When Mg2Cd4TeSSe4 [C2/m, no. 12] (biaxially strained by -2.25% in the (001) plane) is calculated with DFT (PBEsol), the volume is 21.5 A^3/atom. We ran PBEsol+D3(BJ) on NaLiGeF6 [P312, no. 149] and found that its volume is 11.9 A^3/atom. When TaNbMo8 [Cmmm, no. 65] (biaxially strained by -1% in the (001) plane) is calculated with r²SCAN+SOC, the volume is 15.9 A^3/atom. We ran SCAN on RbLi2Bi [Pmmn, no. 59] and found that its volume is 31.2 A^3/atom. When RbPtO6Cl [P312, no. 149] (-1% [0001] uniaxial strain) is calculated with r²SCAN+rVV10, the volume is 14.3 A^3/atom. When MgZn3O4 [P-4m2, no. 115] (biaxially strained by +2% in the (001) plane) is calculated with vdW-DF2, the volume is 13.0 A^3/atom. When GaAl3PSb3 [R3m, no. 160] is calculated with hybrid DFT (HSE06), the volume is 27.1 A^3/atom. We ran DFT (PBEsol) on niobium monosulfide [P-6m2, no. 187] and found that its volume is 15.2 A^3/atom. As measured, it has a volume of 15.55 Å³/atom (diffraction). We ran PET-MAD-S 1.6+D3(BJ) (machine-learned potential) on InGa2Al3Sb6 [P3m1] (+2% biaxial strain in the (11-20) plane) and found that its volume is 30.5 A^3/atom. We ran SevenNet-l3i5+D3(BJ) (machine-learned potential) on SiGeS2Se2 [Imma, no. 74] (remark: doubtful: it relaxed to a cell whose proportions differ from the given one's by over 8%) and found that its volume is 25.1 A^3/atom. When TaNb2W3C3 [P3m1, no. 156] is calculated with DFT (PBEsol), the volume is 13.0 A^3/atom. When indium monosulfide [P63/mmc, no. 194] is calculated with rVV10, the volume is 27.1 A^3/atom. Experimentally, InS (Pnnm) has a volume of 23.29 Å³/atom (diffraction). We ran DFT (r2SCAN) on ZnMnO3 [R-3] and found that its volume is 9.7 A^3/atom. We ran DFT (PBEsol) on BaCa2F6 [Immm] and found that its volume is 15.2 A^3/atom. We ran hybrid DFT (HSE06) on Ti3Ru [Immm, no. 71] (biaxially strained by +1% in the (001) plane) and found that its volume is 15.8 A^3/atom. We ran DFT (PBEsol) on ScAgCuIn [F-43m, no. 216] and found that its volume is 17.3 A^3/atom. We ran DFT (r2SCAN) on LaCo2Al [R-3m] and found that its volume is 19.8 A^3/atom. When Ru2Ni [I4/mmm, no. 139] is calculated with optB86b-vdW, the volume is 12.7 A^3/atom. When zinc cyanamide [I-42d, no. 122] (at 4 GPa) is calculated with hybrid DFT (HSE06), the volume is 12.6 A^3/atom. As measured, ZnCN2 (I-42d) at ambient pressure has a volume of 13.16 Å³/atom (293 K, diffraction). We ran DFT (LDA) on MoPd [Pmma, no. 51] and found that its volume is 14.3 A^3/atom. When Zn6S5Se [C2/m, no. 12] is calculated with DFT (PBEsol), the volume is 16.2 A^3/atom. When SrSnO3 [R-3] is calculated with optB88-vdW, the volume is 15.0 A^3/atom. In the lab, SrSnO3 (Pnma) shows a volume of 13.07 Å³/atom (diffraction). When Ti6Ga2N [P-3m1, no. 164] is calculated with HSE12s, the volume is 14.6 A^3/atom. We ran DFT (PBEsol) on KNaTa2O6 [Fm-3m, no. 225] (biaxially strained by -3% in the (001) plane) and found that its volume is 11.9 A^3/atom.